Computed values

In the lab, unstrained InN (wurtzite, P63mc) shows a Debye temperature of 660 K (calorimetric, calorimetry).
Q: What does DFT (LDA) give for rock-salt InN (#225) (keeping the ScN lattice)?
A: The Poisson's ratio (Hill average) is 0.299, the longitudinal speed of sound in a polycrystal is 7.479 km/s, the transverse speed of sound in a polycrystal is 4.006 km/s and the elastic Debye temperature is 601.2 K.

Task: estimate the SevenNet-l3i5 (machine-learned potential) result for H2Hf2Pd (#139) (+1.5% (001) biaxial strain).
Answer: volume 12.7 Å³ per atom

Q: What does MACE-MPA-0 (machine-learned potential) give for AlMn2V (#131)?
A: The bulk modulus is 173 GPa.

Q: What does DFT (LDA) give for SSe3TiW (#156) (+3% (0001) biaxial strain)?
A: The calculated band gap is 0.00 eV.

Task: estimate the DFT-PBE result for cubic BaTiO3 (Pm-3m) (+3% biaxial strain in the (001) plane).
Answer: energy relative to the unstrained cell 20.14 meV/atom and mean in-plane stress, positive in tension 7.906 GPa

Experimentally, Hf2Ni (I4/mcm) has a volume of 17.95 Å³/atom (diffraction).
Q: What does DFT-PBEsol give for Hf2Ni (#140)?
A: The volume is 17.3 Å³ per atom.

In the lab, unstrained O2Si (P41212) shows an electronic permittivity of 2.2 (along c). In the lab, unstrained O2Si (low-cristobalite, P41212) shows a refractive index of 1.487 (at 589 nm, 298 K, synthetic, mean index, white light, immersion). In the lab, unstrained O2Si (α-cristobalite, P41212) shows a size of the birefringence of 0.003 (at 589 nm, approximate value).
Q: What does DFT-PBEsol give for alpha-cristobalite O2Si (+3.6% (001) biaxial strain)?
A: The lowest optical phonon at the zone centre (negative if imaginary) is 25.25 cm⁻¹, the mean electronic relative permittivity is 2.154, the long-wavelength refractive index (mean over directions) is 1.468 and the birefringence (extraordinary less ordinary index) is -0.010.

Task: estimate the DFT (LDA) result for Au4O3S3 (C2) (+2% biaxial strain in the (001) plane).
Answer: longest distance from Au to its first shell of neighbours 2.349 Å and strain normal to the (001) plane -1.667 %

Q: What does DFT-PBEsol give for HfP2Zn (#160)?
A: The volume is 22.0 Å³ per atom.

Task: estimate the rev-vdW-DF2 result for LiSn2B4 (Amm2).
Answer: volume 16.2 Å³ per atom

Task: estimate the DFT-PBEsol result for ClNPt2 (#115) (+1.6% equibiaxial strain in (001), other strain components zero) (remark: without LO-TO splitting).
Answer: highest zone-center phonon 714 cm⁻¹

Task: estimate the MACE-MPA-0 (machine-learned potential) result for GeSi2SnTe8 (#143).
Answer: lowest optical phonon at the zone centre (negative if imaginary) -52.04 cm⁻¹

Q: What does DFT-r2SCAN give for C2SiTa (#156) (P3m1 ordering, 25% unlike pairs)?
A: The density of states within about 0.4 eV of the Fermi level is 0.226 states/eV per atom.

Q: What does PBE+D3(BJ) give for Ge2InTaTe8 (#8) (uniaxial strain ∥ [010]: +1.5%)?
A: The volume is 28.4 Å³ per atom.

Q: What does DFT-PBE give for GeN2OSi (#4) (remark: doubtful)?
A: The hole mass (harmonic mean over directions) is 7.569 m_e.

Q: What does SevenNet-l3i5 (machine-learned potential) give for Ir2Si3 (#164)?
A: The elastic constant C11 is 245.2 GPa, the elastic constant C12 is 180.5 GPa, the elastic constant C13 is 182.2 GPa, the elastic constant C33 is 183.1 GPa and the elastic constant C44 is 37.41 GPa.

Q: What does PET-OMAD-S (machine-learned potential) give for Cd7S5Se2 (#119)?
A: The lowest optical phonon at the zone centre (negative if imaginary) is 28.64 cm⁻¹.

Task: estimate the CHGNet 0.3.0 (machine-learned potential) result for BaCaO6Ti2 (#44) (+1% (100) biaxial strain).
Answer: volume 13.2 Å³ per atom

Q: What does PBE+D3(BJ) give for BeCl2 (#164) (uniaxial strain ∥ [1-100]: +1.6%) (remark: doubtful)?
A: The lattice constant c is 5.748 Å.

Task: estimate the DFT (LDA) result for O8Si3Sn (#160).
Answer: volume 19.2 Å³ per atom

Task: estimate the DFT (LDA) result for HfZr3O8 (C222) (+3% biaxial strain in the (100) plane).
Answer: electron effective mass 0.64 electron masses

Q: What does GW (G₀W₀@PBE) give for InN2Sc (#156)?
A: The calculated band gap is 2.21 eV.

Task: estimate the PET-OMat-S (machine-learned potential) result for AuBiSe2 (P3m1).
Answer: formation energy -0.06 eV per atom

Q: What does DFT-PBE give for Ge4SiSn (#156) (-2.25% equibiaxial strain in (11-20), other strain components zero)?
A: The energy relative to the unstrained cell is 11.84 meV/atom and the mean in-plane stress, positive in tension is -3.569 GPa.